Q: What does DFT-r2SCAN give for Zn substituting for Sn in Au3In4Sn2 (P-3m1) (1 in 8)?
A: The lattice constant a is 4.692 Å, the lattice constant c is 11.27 Å, the mean distance from the doped site to its 4 nearest neighbours is 2.773 Å and the change in volume per atom is -1.416 %.

Q: What does r2SCAN+rVV10+SOC give for a neutral W vacancy in a sheet of ordered W₀.₅Mo₀.₅Se₀.₅Te₁.₅ (relative to the pure elements, supercell of 36 atoms) (remark: doubtful: it includes the strain energy of another functional's geometry)?
A: The defect formation energy is 3.64 eV.

Q: What does r2SCAN+SOC give for the (100) surface of LaTaGe (P4/nmm) (4.0 Å film)?
A: The calculated band gap is 0.00 eV.

Q: What does DFT-HSE06 give for a neutral Sn-on-Se antisite (3-fold site) in Cr₄SnSe₈ (#216) (relative to the pure elements, supercell of 26 atoms) (remark: doubtful: it includes the strain energy of another functional's geometry)?
A: The defect formation energy is 3.32 eV.

Q: What does DFT-r2SCAN give for CsCuF3 (I4/mcm)?
A: The density of states within about 0.4 eV of the Fermi level is 0.224 states/eV per atom, the shear modulus (Hill average) is 18.89 GPa, the Young's modulus (Hill average) is 48.22 GPa, the elastic constant C11 is 49.76 GPa, the elastic constant C12 is 11.48 GPa and the elastic constant C13 is 28.53 GPa.

Task: estimate the mBEEF result for a Sc-on-Y substitution in SrYIr₄ (#216) (1 out of 4).
Answer: density of states within about 0.4 eV of the Fermi level 0.761 states/eV per atom

Task: estimate the DFT-PBEsol result for a (0 1 0)-oriented surface of MnPt₂Zn₈ (#71) (10.5 Å thick) (remark: not the ground state).
Answer: surface energy 1.09 J/m2

Task: estimate the DFT-PBEsol result for a (1 0 0)-oriented surface of RuCo₄Ni₂ (#107) (3.8 Å thick).
Answer: net moment 1.22 μB/atom

Task: estimate the DFT-HSE06 result for a Zn-on-Ga substitution (site 3 of 3) in Y₂Au₃Ga₄Al (#21) (1 out of 12).
Answer: substitution energy 0.44 eV

Q: What does PBEsol+DMFT give for the (10-10) surface of Co5Al (P-62m) (7.4 Å film)?
A: The calculated band gap is 0.00 eV.

Q: What does HSE12s give for a (0 1 0)-oriented surface of HfNb₂Sn (#11) (5.4 Å thick)?
A: The density of states within about 0.2 eV of the Fermi level is 0.892 states/eV per atom.

Q: What does DFT-r2SCAN give for a (0 0 1)-oriented surface of MgIr₂O₆ (#136) (13.9 Å thick)?
A: The density of states within about 0.2 eV of the Fermi level is 0.552 states/eV per atom.

Q: What does WC give for a Pt-on-Ti substitution in Ti₂Ag (#139) (1 out of 18)?
A: The density of states within about 0.4 eV of the Fermi level is 0.898 states/eV per atom.

Q: What does MACE-MPA-0 (machine-learned potential) give for a neutral Cr-on-Ni antisite (site 3 of 4) in CrNi₉Cu₂ (#123) (relative to the pure elements, supercell of 48 atoms)?
A: The defect formation energy is 0.38 eV.

Task: estimate the DFT-r2SCAN result for a neutral Ga vacancy (10-fold site) in YGa3Al2 (P-3m1) (36-atom cell, from the pure elements) (remark: doubtful).
Answer: defect formation energy 1.53 eV

Q: What does HISS give for a neutral Cl vacancy (next to 1 Mg and 2 Mn) in a sheet of Mg₂MnCl₆ (27 atoms/cell)?
A: The calculated widest gap near the Fermi level is 3.190 eV, the calculated gap between filled and empty levels is 2.201 eV, the net spin moment of the cell is 14 μB and the largest spin moment on one atom is 4.653 μB.

Q: What does DFT-r2SCAN give for the (11-20) surface of IrO3 (R-3c) (9.6 Å film)?
A: The surface energy is 0.97 J/m2.

Task: estimate the DFT-r2SCAN result for a (11-20)-oriented surface of Pd₃AuSn₆ (#166) (6.6 Å thick).
Answer: mean distance to the nearest neighbour 2.704 Å, distance between the film's outermost nuclei 4.834 Å and shortest distance between two atoms 2.624 Å

Task: estimate the MS-B86bl result for the (100) surface of BaIn2Ga2 (I4/mmm) (4.7 Å film).
Answer: calculated band gap 0.00 eV

Q: What does DFT-r2SCAN give for Mn substituting for Ta in Ta2O5 (Cmmm) (1 in 12)?
A: The lattice constant a is 3.829 Å, the lattice constant b is 12.94 Å, the lattice constant c is 3.839 Å, the mean distance from the doped site to its 6 nearest neighbours is 1.892 Å and the change in volume per atom is -1.445 %.

Q: What does DFT-r2SCAN give for a (0 0 1)-oriented surface of LuBiO₄ (#13) (10.8 Å thick)?
A: The electron affinity is 6.29 eV.

Task: estimate the DFT-r2SCAN result for a (11-20)-oriented surface of Co₄Pd₂Ni (#160) (5.1 Å thick).
Answer: net moment 1.32 μB/atom

Q: What does N12 give for Mo substituting for Zn in wurtzite ZnO (P63mc) (1 in 18)?
A: The largest spin moment on one atom is 1.567 μB.

Q: What does DFT-HSE06 give for half-Heusler ZrRhSb?
A: The lattice constant a is 6.263 Å, the density is 8.540 g/cm³, the mean distance to the nearest neighbour is 2.712 Å and the mean distance from Sb to its 4 nearest neighbours is 2.712 Å.
When it is measured, a = 6.261 Å.

Q: What does DFT-HSE06 give for Ge substituting for Ga in MgIr4Zn2Ga (P4/mmm) (1 in 4)?
A: The density of states within about 0.4 eV of the Fermi level is 0.257 states/eV per atom.

Q: What does rSCAN give for a Lu-on-La substitution in lanthanum yttrium oxide (#74) (1 out of 6)?
A: The calculated widest gap near the Fermi level is 3.965 eV and the calculated gap between filled and empty levels is 3.965 eV.

Q: What does SevenNet-0 (machine-learned potential) give for FeIr₂Co₄ (#38)?
A: The bulk modulus is 224 GPa.

Task: estimate the GAM result for Fe₅Pt₄Ni₇ (#47) (remark: doubtful: it includes the strain energy of another functional's geometry).
Answer: energy of formation -0.15 eV/atom

Task: estimate the PBEsol+DMFT result for Ga substituting for Fe in LiFePO4 (Cmcm) (1 in 4).
Answer: largest lasting moment of a d shell in the paramagnet 3.893 μB and largest instantaneous moment of a d shell 3.909 μB

Q: What does DFT-HSE06 give for h-yttrium indium oxide?
A: The energy of formation is -2.69 eV/atom.

Task: estimate the PET-MAD-S 1.6 (machine-learned potential) result for TiNb₅ (#65).
Answer: bulk modulus 117 GPa

Task: estimate the r2SCAN+D3(BJ) result for a (0 0 1)-oriented surface of VTaO₄ (#14) (7.5 Å thick) (remark: doubtful: it includes the strain energy of another functional's geometry).
Answer: surface energy 1.80 J/m2